Computed values

According to PET-OMat-S (machine-learned potential), N4TiY3 (Cmmm) has an isotropic shear modulus μ (Hill approximation) of 126.3 GPa, a VRH-averaged elastic modulus E of 304.2 GPa, a ν_H of 0.205, a v_L (polycrystal) of 7.655 km s⁻¹, a v_t (polycrystal) of 4.665 km s⁻¹ and a θ_D from elastic constants of 648.2 K. According to DFT-LDA, As3Nb4P (C2) has an isotropic shear modulus μ (Hill approximation) of 107.0 GPa, a VRH-averaged elastic modulus E of 270.8 GPa, a Γ-point frequency of the computational cell's topmost phonon branch of 360.7 cm-1, a mixing energy relative to NbAs and NbP in the I41md structure of 9.886 meV/atom, a ν_H of 0.265 and a v_L (polycrystal) of 6.495 km s⁻¹. At the SevenNet-l3i5 (machine-learned potential) level, AcCs2LaSe4 (P2/m) shows an isotropic shear modulus μ (Hill approximation) of 13.72 GPa, a VRH-averaged elastic modulus E of 35.15 GPa, a ν_H of 0.281, a v_L (polycrystal) of 2.955 km s⁻¹, a v_t (polycrystal) of 1.630 km s⁻¹ and a θ_D from elastic constants of 160.7 K. At the DFT (PBEsol) level, BaRh3Sn2 (P6/mmm) shows an isotropic shear modulus μ (Hill approximation) of 64.24 GPa, a VRH-averaged elastic modulus E of 163.2 GPa, an elastic modulus C11 of 177.0 GPa, an elastic modulus C12 of 52.17 GPa, an elastic modulus C13 of 98.96 GPa and an elastic modulus C33 of 258.3 GPa. According to PET-OMat-S (machine-learned potential), AsBePSn (Cc) has an isotropic shear modulus μ (Hill approximation) of 43.84 GPa, a VRH-averaged elastic modulus E of 107.5 GPa, a ν_H of 0.226, a v_L (polycrystal) of 5.228 km s⁻¹, a v_t (polycrystal) of 3.109 km s⁻¹ and a θ_D from elastic constants of 369.2 K. At the SevenNet-0 (machine-learned potential) level, LuO6SbZr (P312) shows an isotropic shear modulus μ (Hill approximation) of 66.70 GPa, a VRH-averaged elastic modulus E of 173.0 GPa, an elastic modulus C11 of 270.4 GPa, an elastic modulus C12 of 132.0 GPa, an elastic modulus C13 of 97.37 GPa and an elastic modulus C33 of 154.5 GPa. At the PET-MAD-S 1.6 (machine-learned potential) level, F6In2MgZn (Fm-3m) shows an isotropic shear modulus μ (Hill approximation) of 32.80 GPa, a VRH-averaged elastic modulus E of 86.52 GPa, an elastic modulus C11 of 119.7 GPa, an elastic modulus C12 of 59.55 GPa, an elastic modulus C44 of 34.76 GPa and a Γ-point frequency of the computational cell's topmost phonon branch of 449.9 cm-1. At the MACE-MPA-0 (machine-learned potential) level, Cu2GaS4Tl (I-4) shows an isotropic shear modulus μ (Hill approximation) of 23.55 GPa, a VRH-averaged elastic modulus E of 62.71 GPa, an elastic modulus C11 of 79.99 GPa, an elastic modulus C12 of 50.40 GPa, an elastic modulus C13 of 53.59 GPa and an elastic modulus C33 of 83.06 GPa. At the MACE-MPA-0 (machine-learned potential) level, Cl6GeLi2Pb (R3) shows an isotropic shear modulus μ (Hill approximation) of 6.41 GPa, a VRH-averaged elastic modulus E of 16.62 GPa, an elastic modulus C11 of 28.87 GPa, an elastic modulus C12 of 15.39 GPa, an elastic modulus C13 of 5.80 GPa and an elastic modulus C33 of 18.15 GPa. According to DFT (PBEsol), Ba2Ca4GeSi3Sr2 (I4mm) has an isotropic shear modulus μ (Hill approximation) of 17.75 GPa, a VRH-averaged elastic modulus E of 45.16 GPa, an elastic modulus C11 of 58.88 GPa, an elastic modulus C12 of 11.10 GPa, an elastic modulus C13 of 24.84 GPa and an elastic modulus C33 of 61.02 GPa. According to PET-OMAD-S (machine-learned potential), Li2YSbTeSe3 (Pm) has an isotropic shear modulus μ (Hill approximation) of 20.88 GPa, a VRH-averaged elastic modulus E of 53.12 GPa, a Γ-point frequency of the computational cell's topmost phonon branch of 287.9 cm-1, a mixing energy relative to Li2YSbTe4 and Li2YSbSe4 in the P2/m structure of 17.73 meV/atom, a ν_H of 0.272 and a v_L (polycrystal) of 3.594 km s⁻¹. According to PET-MAD-S 1.6 (machine-learned potential), BaPdH6 (R-3m) has an isotropic shear modulus μ (Hill approximation) of 19.73 GPa, a VRH-averaged elastic modulus E of 48.95 GPa, an elastic modulus C11 of 56.16 GPa, an elastic modulus C12 of 16.96 GPa, an elastic modulus C13 of 20.82 GPa and an elastic modulus C33 of 53.41 GPa. According to DFT (PBEsol), Na2PbI4 (Cmmm) has an isotropic shear modulus μ (Hill approximation) of 6.60 GPa, a VRH-averaged elastic modulus E of 16.56 GPa, a ν_H of 0.255, a v_L (polycrystal) of 2.045 km s⁻¹ and a v_t (polycrystal) of 1.173 km s⁻¹. According to r2SCAN meta-GGA, BiCaMg2N (P4/mmm) has an isotropic shear modulus μ (Hill approximation) of 56.80 GPa, a VRH-averaged elastic modulus E of 134.8 GPa, a Γ-point frequency of the computational cell's topmost phonon branch of 453.1 cm-1, a ν_H of 0.187, a v_L (polycrystal) of 5.222 km s⁻¹ and a v_t (polycrystal) of 3.240 km s⁻¹. At the rVV10 level, Bi3SbSeTe5 (Cm) shows an isotropic shear modulus μ (Hill approximation) of 19.30 GPa, a VRH-averaged elastic modulus E of 48.64 GPa, a Γ-point frequency of the computational cell's topmost phonon branch of 145.4 cm-1, a mixing energy relative to Sb4SeTe5 and Bi4SeTe5 in the C2/m structure of 2.814 meV/atom and a ν_H of 0.260. At the DFT (PBEsol) level, AsNa3 (P6_3/mmc) shows an isotropic shear modulus μ (Hill approximation) of 14.95 GPa, a VRH-averaged elastic modulus E of 37.26 GPa, an elastic modulus C11 of 49.95 GPa, an elastic modulus C12 of 19.13 GPa, an elastic modulus C13 of 6.28 GPa and an elastic modulus C33 of 57.35 GPa. According to Stillinger-Weber (force field), Cd2HgS2Te (P3m1) has an isotropic shear modulus μ (Hill approximation) of 25.28 GPa, a VRH-averaged elastic modulus E of 65.63 GPa, an elastic modulus C11 of 88.14 GPa, an elastic modulus C12 of 37.26 GPa, an elastic modulus C13 of 34.94 GPa and an elastic modulus C33 of 97.02 GPa. At the PET-OMAD-S (machine-learned potential) level, AlGa3Se6 (P1) shows an isotropic shear modulus μ (Hill approximation) of 22.40 GPa, a VRH-averaged elastic modulus E of 54.03 GPa, a ν_H of 0.206, a v_L (polycrystal) of 3.545 km s⁻¹, a v_t (polycrystal) of 2.157 km s⁻¹ and a θ_D from elastic constants of 244.3 K. At the DFT (PBEsol) level, SrAl2TiO6 (R-3) shows an isotropic shear modulus μ (Hill approximation) of 64.04 GPa, a VRH-averaged elastic modulus E of 163.6 GPa, an elastic modulus C11 of 302.3 GPa, an elastic modulus C12 of 87.42 GPa and an elastic modulus C13 of 41.49 GPa. According to MACE-MPA-0 (machine-learned potential), LiCa2PO (P4/mmm) has an isotropic shear modulus μ (Hill approximation) of 45.13 GPa, a VRH-averaged elastic modulus E of 109.3 GPa, an elastic modulus C11 of 124.9 GPa, an elastic modulus C12 of 37.38 GPa, an elastic modulus C13 of 30.41 GPa and an elastic modulus C33 of 121.0 GPa. According to DFT (PBEsol), Cu2InSe4Tl (I-4) has an isotropic shear modulus μ (Hill approximation) of 20.63 GPa, a VRH-averaged elastic modulus E of 55.42 GPa, a Γ-point frequency of the computational cell's topmost phonon branch of 204.1 cm-1, a mixing energy relative to CuInSe2 and CuTlSe2 in the I-42d structure of 0.775 meV/atom, a ν_H of 0.344 and a v_L (polycrystal) of 3.671 km s⁻¹. According to MACE-MPA-0 (machine-learned potential), VNiIrPt (Pmmm) has an isotropic shear modulus μ (Hill approximation) of 147.3 GPa, a VRH-averaged elastic modulus E of 373.9 GPa, a ν_H of 0.269, a v_L (polycrystal) of 5.530 km s⁻¹, a v_t (polycrystal) of 3.109 km s⁻¹ and a θ_D from elastic constants of 432.1 K. According to DFT (PBEsol), O4SiZr (I4_1/amd) has an isotropic shear modulus μ (Hill approximation) of 101.6 GPa, a VRH-averaged elastic modulus E of 264.2 GPa, an elastic modulus C11 of 404.4 GPa, an elastic modulus C12 of 67.59 GPa, an elastic modulus C13 of 150.2 GPa and an elastic modulus C33 of 467.0 GPa. Experimentally, O4SiZr (I41/amd) has a shear modulus of 98.5 GPa (zircon, 293 K, resonant ultrasound spectroscopy), a Young's modulus of 195 GPa (zircon, 298 K), a C11 of 424.4 GPa (zircon), a C12 of 70.3 GPa (zircon, single crystal, nonmetamict), a C13 of 150.2 GPa (zircon) and a C33 of 489.6 GPa (zircon). At the SevenNet-l3i5 (machine-learned potential) level, Mg5S4Te (I-4) shows an isotropic shear modulus μ (Hill approximation) of 18.07 GPa, a VRH-averaged elastic modulus E of 48.34 GPa, an elastic modulus C11 of 69.39 GPa, an elastic modulus C12 of 37.24 GPa, an elastic modulus C13 of 42.09 GPa and an elastic modulus C33 of 64.86 GPa. According to PET-OMat-S (machine-learned potential), Ca2Co3Cu3La3Li (C2) has an isotropic shear modulus μ (Hill approximation) of 18.06 GPa, a VRH-averaged elastic modulus E of 47.42 GPa, a Γ-point frequency of the computational cell's topmost phonon branch of 290.8 cm-1, a mixing energy relative to CaLaCoCu and LiLaCoCu in the Amm2 structure of 8.580 meV/atom, a ν_H of 0.313 and a v_L (polycrystal) of 3.454 km s⁻¹. At the PET-OMat-S (machine-learned potential) level, N4Sc5Y (C2/m) shows an isotropic shear modulus μ (Hill approximation) of 67.59 GPa, a VRH-averaged elastic modulus E of 168.7 GPa, a Γ-point frequency of the computational cell's topmost phonon branch of 538.4 cm-1, a mixing energy relative to Sc3N2 and Y3N2 in the P-3m1 structure of 28.98 meV/atom, a ν_H of 0.248 and a v_L (polycrystal) of 7.019 km s⁻¹. According to DFT (PBEsol), AsNaS2 (R-3m) has an isotropic shear modulus μ (Hill approximation) of 34.37 GPa, a VRH-averaged elastic modulus E of 85.06 GPa, an elastic modulus C11 of 117.0 GPa, an elastic modulus C12 of 27.25 GPa and an elastic modulus C13 of 30.20 GPa. At the DFT-LDA level, I4LiNa2Tl (Cmmm) shows an isotropic shear modulus μ (Hill approximation) of 10.17 GPa, a VRH-averaged elastic modulus E of 26.49 GPa, a Γ-point frequency of the computational cell's topmost phonon branch of 208.7 cm-1, a ν_H of 0.302, a v_L (polycrystal) of 2.646 km s⁻¹ and a v_t (polycrystal) of 1.410 km s⁻¹. At the PET-OMAD-S (machine-learned potential) level, Mg2SeTe (P-4m2) shows an isotropic shear modulus μ (Hill approximation) of 10.91 GPa, a VRH-averaged elastic modulus E of 29.91 GPa, a Γ-point frequency of the computational cell's topmost phonon branch of 289.3 cm-1, a mixing energy relative to MgTe and MgSe in the F-43m structure of 15.36 meV/atom, a ν_H of 0.370 and a v_L (polycrystal) of 3.846 km s⁻¹. According to SevenNet-l3i5 (machine-learned potential), L12 VNi3 (Pm-3m) has an isotropic shear modulus μ (Hill approximation) of 62.61 GPa, a VRH-averaged elastic modulus E of 171.5 GPa, an elastic modulus C11 of 287.2 GPa, an elastic modulus C12 of 184.8 GPa, an elastic modulus C44 of 71.62 GPa and a ν_H of 0.369. According to PET-MAD-S 1.6 (machine-learned potential), Ag2In4Ti (P4/mmm) has an isotropic shear modulus μ (Hill approximation) of 24.18 GPa, a VRH-averaged elastic modulus E of 65.25 GPa, an elastic modulus C11 of 108.5 GPa, an elastic modulus C12 of 53.00 GPa, an elastic modulus C13 of 55.30 GPa and an elastic modulus C33 of 104.9 GPa. At the PET-OMAD-S+D3(BJ) (machine-learned potential) level, BeS4SeZn4 (R3m) shows an isotropic shear modulus μ (Hill approximation) of 34.67 GPa, a VRH-averaged elastic modulus E of 91.05 GPa, an elastic modulus C11 of 127.2 GPa, an elastic modulus C12 of 60.57 GPa, an elastic modulus C13 of 48.83 GPa and an elastic modulus C33 of 161.4 GPa.